DFT results

- S1 Se1 Te2 W2 in P3m1, under biaxial strain of -3% in the (0001) plane: HSE06@PBE calculated Eg (direct) 1.816 eV
- FeNbSe4 in Cm, -1% biaxial strain in the (100) plane: PBE+rVV10L (remark: doubtful: it includes the strain energy of another functional's geometry) strain energy per atom 6.484 meV atom⁻¹
- HfO2 in P42/nmc, -1% biaxial strain in the (001) plane: DFT (PBE) (remark: doubtful) lowest zone-centre optic mode frequency (negative when imaginary) 72.39 1/cm
- AgTe in F-43m: DFT (PBEsol) (remark: without LO-TO splitting) top zone-centre optical mode 148 1/cm
- Al1 As2 Ga2 Sb1 in I-4m2, under biaxial strain of +1% in the (001) plane: DFT (PBEsol) volume 24.9 Å3/atom
- Al1 In1 O3 in R3c: DFT (PBE) (remark: without LO-TO splitting) top zone-centre optical mode 656 1/cm
- Ag1 Al2 Cu1 in P2/m, under biaxial strain of +1.2% in the (001) plane: DFT (PBE) lowest zone-centre optic mode frequency (negative when imaginary) 95.49 1/cm
- zinc phosphide in Ia-3, under biaxial strain of +2% in the (001) plane: DFT (PBE) (remark: doubtful: the gap is so narrow that the bands may be crossed or inverted) calculated Eg (direct) 0.118 eV; vs lab value: unstrained Zn3P2 (P42/nmc): band gap = 1.5 eV (300 K, direct)
- K6CSe in P-6m2: DFT (PBE) (remark: doubtful) near-Fermi-level density of states (DOS, window half-width ≈ 0.2 eV) 0.449 states/eV per atom
- Al1 Ga1 N2 in P3m1: DFT (PBE) lowest zone-centre optic mode frequency (negative when imaginary) 181.7 1/cm, ⟨ε∞⟩ 5.171, direction-averaged n(0) 2.274, refractive index difference ne − no 0.040; vs lab value: Al0.5Ga0.5N (alloy, P63mc): electronic permittivity = 4.4 (film, in the basal plane, infrared ellipsometry)
- TiAl2 in Cmmm: PET-OMat-S (machine-learned potential) (remark: without LO-TO splitting) top zone-centre optical mode 346 1/cm
- Sr2RuSnO6 in P4/mmm: MACE-MPA-0 (machine-learned potential) bulk modulus B 152 GPa
- Ag2 Li1 in P-3m1: optB88-vdW bulk modulus B 60 GPa
- Bi2 Cl1 Lu1 O4 in P4/mmm: MACE-MPA-0 (machine-learned potential) volume 16.9 Å3/atom; vs lab value: volume = 16.18 Å³/atom (diffraction)
- cubic Ag2O in Pn-3m, -1.5% biaxial strain in the (001) plane: BLYP volume 19.9 Å3/atom; vs lab value: unstrained Ag2O (Pn-3m): volume = 17.50 Å³/atom (diffraction)
- Al2 Cd1 Se2 Te2 in P1: HSE06@PBE calculated band gap Eg 1.18 eV
- HZO in P21: DFT (PBE) (remark: doubtful: it includes the strain energy of another functional's geometry) formation energy from the elements -3.43 eV atom⁻¹
- fcc nickel: DFT (r2SCAN) volume 10.5 Å3/atom; vs lab value: volume = 10.94 Å³/atom (293 K, diffraction)
- Al1 Au1 Cs2 I6 in P4/mmm: DFT (PBE) (remark: doubtful) near-Fermi-level density of states (DOS, window half-width ≈ 0.2 eV) 0.097 states/eV per atom
- C5 Nb1 Ta3 W1 in Imm2: PET-MAD-S 1.6 (machine-learned potential) formation energy from the elements -0.54 eV atom⁻¹
- LiMg2Pt in Fm-3m: PET-OMAD-S (machine-learned potential) longitudinal sound speed in the polycrystalline material 4.269 km s⁻¹, polycrystalline shear wave velocity 2.313 km s⁻¹, Debye temperature (elastic) 304.4 K
- Pb2 S6 Sb1 Ta1 in C2/m: DFT (PBE) electron band mass 0.23 m0
- Ba2 Nb1 O6 Ti1 in P4/mmm: MACE-MPA-0 (machine-learned potential) volume 13.8 Å3/atom
- magnesium antimonide in P-3m1: DFT (PBEsol) bulk modulus B 45 GPa; vs lab value: bulk modulus = 38 GPa (trigonal CaAl2Si2-type, 300 K, equation of state fit to powder XRD)